Computed values

Calculations on AlMo2Ni [Fm-3m, No. 225] (at a pressure of 6 GPa) with DFT-PBEsol yield a volume of 14 Å³/atom.

With PET-MAD-S 1.6 (machine-learned potential), we obtain for WC-type HfN (at a pressure of 5 GPa) a volume of 12 Å³/atom. Experiment gives HfN (Fm-3m) at ambient pressure a volume of 11.53 Å³/atom (diffraction).

With GFN1-xTB (tight binding), we obtain for ordered In0.5Ga0.25Al0.25N [I-4, No. 82] a volume of 15 Å³/atom.

Calculations on Sn2S3Se [Cm] with r2SCAN+D3(BJ) yield a volume of 24 Å³/atom.

Calculations on CaCd6Hf [P4/mmm, No. 123] ([100] axis strained uniaxially by +0.8%) with DFT-PBEsol yield a volume of 22 Å³/atom.

With PBE+U, we obtain for NaLi3Mn2F12 [P-3] a volume of 12 Å³/atom.

With DFT-PBEsol, we obtain for Ni6PdPt [Pmm2, No. 25] (ferromagnetic (100) sheets with alternating magnetization) a volume of 12 Å³/atom.

Calculations on ordered Hf0.8Zr0.2N [I4/m, No. 87] (+1.6% (001) biaxial strain) with PET-OMAD-S (machine-learned potential) yield a volume of 12 Å³/atom.

With DFT-PBE, we obtain for Fe4MnNi2 [R-3m] a volume of 12 Å³/atom.

With MACE-MPA-0 (machine-learned potential), we obtain for A15 GaMo3 [Pm-3n, No. 223] a volume of 15 Å³/atom. When it is measured, the volume is 15.06 Å³/atom (30 K, diffraction).

Calculations on ordered TaWS2.5Se1.5 [Cm, No. 8] with optB88-vdW yield a volume of 20 Å³/atom.

Calculations on HgCdSeTe [Pmm2] with DFT-PBEsol yield a volume of 31 Å³/atom.

With PET-MAD-S 1.6 (machine-learned potential), we obtain for CdO3Zn2 [Imm2, No. 44] (+0.75% (001) biaxial strain) a volume of 13 Å³/atom.

Calculations on ordered In0.25Ga0.5Al0.25P [Cm, No. 8] with PET-OMat-S (machine-learned potential) yield a volume of 22 Å³/atom.

With DFT-PBE, we obtain for SbSe3Y [Immm, No. 71] a volume of 28 Å³/atom.

Calculations on Ba3In2O6 [I4/mmm, No. 139] (-2.4% (100) biaxial strain) with CHGNet 0.3.0+D3(BJ) (machine-learned potential) yield a volume of 17 Å³/atom. In experiments on unstrained Ba3In2O6 (I4/mmm), the volume is 17.33 Å³/atom (diffraction).

With PET-MAD-S 1.6 (machine-learned potential), we obtain for Ge2W [I4/mmm, No. 139] (at a pressure of 1.5 GPa) a volume of 15 Å³/atom.

With DFT (LDA), we obtain for ordered Hf0.5Zr0.5O2 [P-4m2, No. 115] a volume of 11 Å³/atom.

With GFN1-xTB (tight binding), we obtain for NbSSe [P-6m2, No. 187] a volume of 17 Å³/atom.

Calculations on ordered Zr0.5Ti0.5WSi2 [Pmm2, No. 25] with PET-OMAD-S (machine-learned potential) yield a volume of 15 Å³/atom.

Calculations on ordered Ga0.75Al0.25N [Pm, No. 6] with r2SCAN+D3(BJ) yield a volume of 11 Å³/atom.

Calculations on K2CoSe2 [Ibam] (spins alternating (110) planes) with DFT-PBEsol yield a volume of 27 Å³/atom.

With DFT-PBEsol, we obtain for CdNi2O4 [Fd-3m, No. 227] a volume of 11 Å³/atom.

Calculations on N2SiZn [R3m, No. 160] (-0.8% (0001) biaxial strain) with DFT-PBEsol yield a volume of 10 Å³/atom.

With DFT-PBEsol, we obtain for Nb4W3 [R-3m, No. 166] a volume of 17 Å³/atom.

Calculations on Ge4HfO16Si2Sn [Cm, No. 8] (-2% (100) biaxial strain) with PET-OMAD-S (machine-learned potential) yield a volume of 9 Å³/atom.

Calculations on AuCoSe2 [Amm2, No. 38] with DFT-PBEsol yield a volume of 21 Å³/atom.

Calculations on Si11Sn [Pmm2, No. 25] with DFT-PBE yield a volume of 22 Å³/atom.

With DFT-PBEsol, we obtain for Mg2O8Pt3 [R-3m, No. 166] (+1% (10-10) biaxial strain) a volume of 12 Å³/atom.

Calculations on LaBi2O4Cl [P4/mmm] with MACE-MPA-0 (machine-learned potential) yield a volume of 19 Å³/atom.

Calculations on BaSrTiPbO6 [Pmm2] (+0.8% biaxial strain in the (001) plane) with DFT (r2SCAN) yield a volume of 14 Å³/atom.

Calculations on BiSb3SeTe5 [Cm, No. 8] with rev-vdW-DF2 (remark: doubtful: it relaxed to a cell whose proportions differ from the given one's by over 8%) yield a volume of 32 Å³/atom.